Simulation summary

We ran r2SCAN on LiGaMo2O8 (P-1) (-3.6% biaxial strain in the (010) plane) and found that its unit cell dimension a is 6.478 angstrom, its ρ is 4.413 g/cm^3, its avg. NN distance r_NN is 1.798 angstrom, its shortest Li–X distance (X in the first shell) is 1.916 angstrom and its maximum distance from Li to its first-shell neighbors is 2.230 angstrom. When LiGaMo2O8 (P-1) is measured, a = 6.723, b = 7.098, c = 7.258 Å (single crystal, 293 K, single-crystal diffraction, on the paper's own axes). When unstrained LiGaMo2O8 (phase not stated) is measured, the density is 4.13 g/cm³ (single crystal).

When PbAl₂TiO₆ (I-42m, No. 121) (under 10 GPa) is calculated with PBE, the unit cell dimension a is 5.169 angstrom, the lattice parameter c is 7.368 angstrom, the ρ is 6.832 g/cm^3 and the avg. NN distance r_NN is 1.960 angstrom.

We ran PBEsol on Si2GeSn (P-4m2) (-1% biaxial strain in the (001) plane) and found that its unit cell dimension a is 4.034 angstrom, its lattice parameter c is 5.829 angstrom, its ρ is 4.332 g/cm^3, its avg. NN distance r_NN is 2.458 angstrom, its shortest Si–X distance (X in the first shell) is 2.426 angstrom and its maximum distance from Si to its first-shell neighbors is 2.554 angstrom.

When θ-aluminium oxide (C2/m, No. 12) ((001)-plane biaxial strain: +3%) is calculated with PBEsol, the unit cell dimension a is 12.16 angstrom, the b-axis lattice constant is 3.009 angstrom, the lattice parameter c is 5.567 angstrom, the ρ is 3.433 g/cm^3, the avg. NN distance r_NN is 1.806 angstrom and the shortest O–X distance (X in the first shell) is 1.764 angstrom. As measured, Al2O3 (C2/m) has a = 11.795, b = 2.91, c = 5.621 Å (powder, diffraction structure refinement, on the paper's own axes). As measured, unstrained Al2O3 (θ, C2/m) has a density of 3600 kg/m³ (approximate value).

When Pr₂TiAlO₆ (R-3, No. 148) (uniaxially strained by -1% along [0001]) is calculated with PBE, the unit cell dimension a is 5.495 angstrom, the lattice parameter c is 13.14 angstrom, the ρ is 6.563 g/cm^3, the avg. NN distance r_NN is 2.028 angstrom, the shortest Pr–X distance (X in the first shell) is 2.471 angstrom and the maximum distance from Pr to its first-shell neighbors is 2.471 angstrom.

We ran PBE+D3(BJ) on TaWMo₂Se₈ (P-6m2, No. 187) ((0001)-plane biaxial strain: -2.4%) and found that its unit cell dimension a is 3.238 angstrom, its lattice parameter c is 25.62 angstrom, its ρ is 8.485 g/cm^3, its avg. NN distance r_NN is 2.532 angstrom, its shortest Mo–X distance (X in the first shell) is 2.520 angstrom and its maximum distance from Mo to its first-shell neighbors is 2.520 angstrom.

When SrRuO₃ (monostrontium ruthenate) (Imma, No. 74) is calculated with PBE, the unit cell dimension a is 5.573 angstrom, the b-axis lattice constant is 7.885 angstrom, the lattice parameter c is 5.667 angstrom, the ρ is 6.313 g/cm^3 and the avg. NN distance r_NN is 2.103 angstrom. Experiment gives SrRuO3 (orthorhombic, Pnma) a density of 6.484 g/cm³.

When Pd3Nb2Se8 (Pbam) (+1% biaxial strain in the (001) plane) is calculated with r2SCAN, the unit cell dimension a is 11.12 angstrom, the b-axis lattice constant is 15.54 angstrom, the lattice parameter c is 3.586 angstrom, the ρ is 6.091 g/cm^3, the avg. NN distance r_NN is 2.481 angstrom and the shortest Se–X distance (X in the first shell) is 2.451 angstrom.